Simulation summary

CdZnTe₂ (R3m)
functional: r²SCAN
a: 4.470 Å
unit-cell parameter c: 22.07 Å

ScAlN₂ (P3m1), Si dopant on an Al site, Si doping level: 11.1%
functional: GGA-PBE
remark: doubtful
total spin moment per cell: 0.482 μB
maximum local spin moment: 0.037 μB

RuTiO4 (Cmmm), (010) surface, 13.3 Å film
functional: GGA-PBE
specific surface energy: 0.49 J/m^2

H₁₆AsP₃F₄ (Cm)
functional: r2SCAN+D3(BJ)-ATM
electron effective mass: 0.63 m_e

Cd₂V₂O₇ (C2/m)
functional: GGA-PBE
remark: doubtful: it includes the strain energy of another functional's geometry
ΔE_f: -1.91 eV/atom

LuScAlN3 (Imm2)
functional: LDA
atomic volume: 10.8 Å3/atom

Ge₃Si (010) (Imm2), slab thickness 6.5 Å, H-passivated
functional: GGA-PBE
ionization potential (IP): 4.48 eV

InSbSe3 (R3m), sheet, 1 layer
functional: LDA (VWN)
remark: doubtful: it includes the strain energy of another functional's geometry
cleavage energy E_cl: 0.25 J/m^2

MgCdZnTe₃ (101̄0) (P6₃mc), d_slab = 11.6 Å
functional: GGA-PBEsol
ionization potential (IP): 5.32 eV

MoAs2 (I4/mmm)
functional: MACE-MPA-0 (machine-learned potential)
atomic volume: 16.0 Å3/atom
lab value: MoAs2 (C2): volume = 16.77 Å³/atom (diffraction)

Cd2SSe (R-3m)
functional: GGA-PBEsol
atomic volume: 21.0 Å3/atom

LuYIr6BC3 (P-6m2)
functional: SCAN
remark: doubtful: it includes the strain energy of another functional's geometry
mixing enthalpy with respect to P6/mmm LuYIr₆B₄ and P6/mmm LuYIr₆C₄: -6.637 meV per atom

InN (F4̄3m)
functional: GGA-PBEsol
a: 4.978 Å
lab value: a = 4.98 Å (cubic, 300 K)

ZrPt₂Se₃Te₃ (Cm)
functional: r2SCAN+D3(BJ)
ΔE_f: -0.69 eV/atom

TlAlPAs (112̄0) (P3m1), d_slab = 12.3 Å
functional: r²SCAN
ionization potential (IP): 4.99 eV

Heusler VMn₂Al (110) (Fm3̄m), d_slab = 10.1 Å
functional: GGA-PBEsol
remark: doubtful
magnetization M: 0.65 μ_B/atom

PtPd5Si3 (Amm2)
functional: GGA-PBEsol
remark: without LO-TO splitting
top zone-centre optical mode: 377 cm^-1

L12 NbCo₃ (111) (Pm3̄m), d_slab = 10.3 Å
functional: GGA-PBEsol
avg. NN distance r_NN: 2.490 Å
slab thickness between the outermost nuclei: 8.232 Å
shortest interatomic distance: 2.467 Å

Cd₂Zn₂S₃Te (Pmm2)
functional: GGA-PBE
atomic volume: 25.2 Å3/atom

MoGaAs (Fmm2), neutral Mo on the As site, +0.8% biaxial (110) strain, 27-atom supercell, elemental reference states
functional: GGA-PBEsol
ΔE_f: 2.48 eV

PbTi₃O₈ (Cmmm), neutral O vacancy (next to 1 O, 1 Pb and 2 Ti), 24-atom supercell, elemental reference states
functional: SevenNet-l3i5 (machine-learned potential)
ΔE_f: 1.29 eV

Hf₃S₃TeSe₂ (P31m)
functional: PBE+D3(BJ)
remark: doubtful: the gap is so narrow that the bands may be inverted
electron effective mass: 0.48 m_e

Cu2Sb (P4/nmm), Bi substituting for Sb, 1 in 8
functional: PET-OMat-S (machine-learned potential)
energy of substitution: 0.38 eV

Y₂ScAlO₆ (112̄0) (R3̄), d_slab = 5.5 Å
functional: LDA
electron affinity: 2.82 eV